Simulation summary

| Crystal | Space group | Case | Theory | Result | experiment |
|---|---|---|---|---|---|
| Ti3NbCN3 | P4mm | - | optB88-vdW | near-Fermi-level density of states (DOS, window half-width ≈ 0.2 eV) 0.423 states/eV per atom | - |
| CaCu5-type SrPt5 | - | (10-10) plane strained biaxially by -1.2% | LDA | near-Fermi-level density of states (DOS, window half-width ≈ 0.2 eV) 0.611 states/eV per atom | - |
| In3AlP3Sb | Pmm2 | (100) plane strained biaxially by +3% | HSE06 | calculated minimum direct band gap 0.725 eV; energy difference ΔE with respect to the unstrained lattice 19.05 meV atom⁻¹; average of the two in-plane principal stresses (tension taken as positive) 3.741 GPa | - |
| TeO2 (tellurium(IV) oxide) | C2 | (100) plane strained biaxially by +3% | HSE06 | calculated minimum direct band gap 4.298 eV | unstrained TeO2 (alpha-TeO2 (paratellurite), P41212): smallest direct gap = 3.79 eV (powder, diffuse reflectance spectroscopy) |